| formula | symmetry | system | method | remark | result | lab value |
|---|---|---|---|---|---|---|
| C₃Fe₆N₂ | R3̄m | external pressure of 2 GPa | r2SCAN | - | lattice constant a 3.164 Å; lattice constant c 34.15 Å; density 6.714 g/cm³; mean distance to the nearest neighbour 1.826 Å; shortest distance from C to its first shell of neighbours 1.828 Å; longest distance from C to its first shell of neighbours 1.996 Å | - |
| AlGeLiO₆Si | P2 | +1% (010) biaxial strain | HSE06 | - | lattice constant a 5.360 Å; lattice constant b 5.532 Å; lattice constant c 5.398 Å; density 2.753 g/cm³; mean distance to the nearest neighbour 1.699 Å; shortest distance from Li to its first shell of neighbours 1.978 Å | - |
| Ag₄AuCuSn₄ | Pm | +0.5% (100) biaxial strain | PBEsol | - | lattice constant a 5.873 Å; lattice constant b 4.646 Å; lattice constant c 7.636 Å; density 9.356 g/cm³; mean distance to the nearest neighbour 2.765 Å; shortest distance from Ag to its first shell of neighbours 2.679 Å | - |
| BiO₈SbSc₂ | Cmmm | - | r2SCAN | - | lattice constant a 6.675 Å; lattice constant b 6.933 Å; lattice constant c 6.444 Å; density 6.110 g/cm³; mean distance to the nearest neighbour 2.023 Å | - |
| Cu2ZnSiSSe3 | Cm | Cm order with 67% unlike pairs | HSE06 | - | lattice constant a 7.694 Å; lattice constant b 7.756 Å; lattice constant c 6.707 Å; density 4.934 g/cm³; mean distance to the nearest neighbour 2.271 Å | - |
| SnC | P63mc | -1.6% uniaxial strain along [11-20] | r2SCAN | - | lattice constant a 3.567 Å; lattice constant c 11.69 Å; density 6.812 g/cm³; mean distance to the nearest neighbour 2.174 Å; shortest distance from Sn to its first shell of neighbours 2.173 Å; longest distance from Sn to its first shell of neighbours 2.190 Å | - |
| CH₈N₄O₄Te | P1̄ | -2% (100) biaxial strain | r²SCAN+D3(BJ) | - | lattice constant a 7.056 Å; lattice constant b 6.861 Å; lattice constant c 7.643 Å; density 2.712 g/cm³; mean distance to the nearest neighbour 1.236 Å; shortest distance from N to its first shell of neighbours 1.010 Å | - |
| Au₂Ni | C2/m | external pressure of 4 GPa | PBEsol | - | lattice constant a 9.307 Å; lattice constant b 2.812 Å; lattice constant c 7.228 Å; density 17.29 g/cm³; mean distance to the nearest neighbour 2.543 Å; shortest distance from Ni to its first shell of neighbours 2.423 Å | - |
| CSe₂ | Pnma | external pressure of 8 GPa | HSE06+D3 | - | lattice constant a 8.052 Å; lattice constant b 5.761 Å; lattice constant c 5.221 Å; density 4.661 g/cm³; mean distance to the nearest neighbour 1.682 Å; shortest distance from C to its first shell of neighbours 1.681 Å | - |
| Br₄C₆O₆Ru₂ | C2/m | external pressure of 8 GPa | HSE06+D3 | - | lattice constant a 9.682 Å; lattice constant b 6.854 Å; lattice constant c 8.646 Å; density 4.168 g/cm³; mean distance to the nearest neighbour 1.520 Å; shortest distance from Br to its first shell of neighbours 2.511 Å | - |
| Fe₄Rh₅Zn | P4/mmm | - | r2SCAN | - | lattice constant a 2.995 Å; lattice constant c 14.93 Å; density 9.958 g/cm³; mean distance to the nearest neighbour 2.573 Å | - |
| SeS | P1 | +3% biaxial strain in the (001) plane | HSE06+D3 | doubtful: two programs disagree under rev-vdW-DF2 | lattice constant a 4.738 Å; lattice constant b 4.794 Å | - |
| SrMg2V2O8 | R3m | - | HSE06 | - | lattice constant a 5.637 Å; lattice constant c 17.64 Å; density 3.756 g/cm³; mean distance to the nearest neighbour 1.798 Å | - |
| C₄Ti₂VZr | C2/m | -3.6% (001) biaxial strain | r2SCAN | - | lattice constant a 9.911 Å; lattice constant b 2.997 Å; lattice constant c 5.500 Å; density 5.900 g/cm³; mean distance to the nearest neighbour 2.103 Å; shortest distance from C to its first shell of neighbours 2.086 Å | - |
| Fe2P-type Pd₂Si | - | - | r2SCAN | - | lattice constant a 6.471 Å; lattice constant c 3.501 Å; density 9.454 g/cm³; mean distance to the nearest neighbour 2.461 Å; shortest distance from Pd to its first shell of neighbours 2.411 Å; longest distance from Pd to its first shell of neighbours 2.850 Å | a = 6.497 Å (Fe2P type (C22), Pd-rich limit), density 9.589 g/cm³ (Fe2P type, X-ray density) |
| TaMoSi2C4 | P3m1 | P3m1 order with 40% unlike pairs | r2SCAN | - | lattice constant a 3.163 Å; lattice constant c 11.07 Å; density 6.597 g/cm³; mean distance to the nearest neighbour 1.947 Å | - |
| BaFeLaO₆Ru | I4̄ | - | r2SCAN | - | lattice constant a 5.600 Å; lattice constant c 8.020 Å; density 6.988 g/cm³; mean distance to the nearest neighbour 2.119 Å | - |
| CoFe5 | Amm2 | +1.6% uniaxial strain along [100] | PBEsol | doubtful | lattice constant a 3.927 Å; lattice constant b 2.415 Å; lattice constant c 12.66 Å; density 9.351 g/cm³; mean distance to the nearest neighbour 2.406 Å; shortest distance from Co to its first shell of neighbours 2.413 Å | - |
| orthorhombic perovskite CaO₃Zr | - | external pressure of 8 GPa | HSE06 | - | lattice constant a 5.692 Å; lattice constant b 7.887 Å; lattice constant c 5.493 Å; density 4.830 g/cm³; mean distance to the nearest neighbour 2.114 Å; shortest distance from O to its first shell of neighbours 2.069 Å | CaO3Zr (perovskite type, Pnma) at ambient pressure: density 4.621 g/cm³ (X-ray cell volume); CaO3Zr (perovskite, Pnma): a = 4.02 Å (on the paper's own axes) |
| CuPtRh₃ | R3m | external pressure of 2.5 GPa | r2SCAN | - | lattice constant a 2.695 Å; lattice constant c 32.49 Å; density 13.82 g/cm³; mean distance to the nearest neighbour 2.625 Å; mean distance from the Rh site to its 12 nearest neighbours 2.680 Å | - |
| AgNOZr | P4/mmm | external pressure of 10 GPa | r2SCAN | - | lattice constant a 3.283 Å; lattice constant c 4.370 Å; density 8.076 g/cm³; mean distance to the nearest neighbour 2.185 Å; shortest distance from N to its first shell of neighbours 2.185 Å; longest distance from N to its first shell of neighbours 2.322 Å | - |
| ordered Sn₁.₅SiGe₀.₅N₄ | Cm | external pressure of 2.5 GPa | r2SCAN | - | lattice constant a 10.33 Å; lattice constant b 6.036 Å; lattice constant c 5.968 Å; density 6.518 g/cm³; mean distance to the nearest neighbour 1.905 Å; shortest distance from Ge to its first shell of neighbours 1.918 Å | - |
| L12-ordered AgCu₃ | - | - | PBEsol | - | lattice constant a 3.715 Å; density 9.671 g/cm³; mean distance to the nearest neighbour 2.627 Å | - |
| GeZr | P6₃/mmc | - | r2SCAN | - | lattice constant a 3.823 Å; lattice constant c 6.781 Å; density 6.339 g/cm³; mean distance to the nearest neighbour 2.783 Å | - |
| Al2CS | P-4m2 | - | r2SCAN | - | lattice constant a 3.443 Å; lattice constant c 5.131 Å; density 2.676 g/cm³; mean distance to the nearest neighbour 2.068 Å | - |
| CoSi₂V₅ | P4̄m2 | +2.4% strain applied along the [110] axis | r2SCAN | - | lattice constant a 4.648 Å; lattice constant c 4.616 Å; density 6.161 g/cm³; mean distance to the nearest neighbour 2.380 Å; shortest distance from Si to its first shell of neighbours 2.573 Å; longest distance from Si to its first shell of neighbours 2.622 Å | - |
| CdAs2 | I4122 | - | HSE06 | - | lattice constant a 8.059 Å; lattice constant c 4.701 Å; density 5.705 g/cm³; mean distance to the nearest neighbour 2.530 Å; shortest distance from Cd to its first shell of neighbours 2.725 Å; longest distance from Cd to its first shell of neighbours 2.725 Å | a = 7.954, c = 4.678 Å, density 5.88 g/cm³ (tetragonal) |
| ordered ScTe₀.₅S₀.₅ | R3m | +1% (101̄0) biaxial strain | r2SCAN | - | lattice constant a 3.805 Å; lattice constant c 20.40 Å; density 4.821 g/cm³; mean distance to the nearest neighbour 2.683 Å; shortest distance from Te to its first shell of neighbours 2.956 Å; longest distance from Te to its first shell of neighbours 3.003 Å | - |
| Al₂As₃In₄Sb₃ | P4̄m2 | +1.2% (001) biaxial strain | r2SCAN | - | lattice constant a 4.433 Å; lattice constant c 18.38 Å; density 5.072 g/cm³; mean distance to the nearest neighbour 2.656 Å; shortest distance from Sb to its first shell of neighbours 2.673 Å; longest distance from Sb to its first shell of neighbours 2.803 Å | - |
| Ba₂IrO₄ | I4/mmm | +1% (001) biaxial strain | r2SCAN | - | lattice constant a 4.063 Å; lattice constant c 13.27 Å; density 8.048 g/cm³; mean distance to the nearest neighbour 2.217 Å; shortest distance from O to its first shell of neighbours 2.031 Å; longest distance from O to its first shell of neighbours 2.063 Å | unstrained Ba2IrO4 (K2NiF4-type layered perovskite, tetragonal, I4/mmm): a = 4.03, c = 13.333 Å |
| Ni2AuSn | Ama2 | at 4 GPa | r2SCAN | - | lattice constant a 4.421 Å; lattice constant b 9.700 Å; lattice constant c 5.352 Å; density 12.53 g/cm³; mean distance to the nearest neighbour 2.574 Å; mean distance from the Au site to its 12 nearest neighbours 2.743 Å | - |
| ordered Cd₀.₂₅Zn₀.₇₅O | R3̄m | +2% (0001) biaxial strain | r2SCAN | - | lattice constant a 3.156 Å; lattice constant c 30.13 Å; density 7.141 g/cm³; mean distance to the nearest neighbour 2.190 Å; shortest distance from Cd to its first shell of neighbours 2.340 Å; longest distance from Cd to its first shell of neighbours 2.340 Å | - |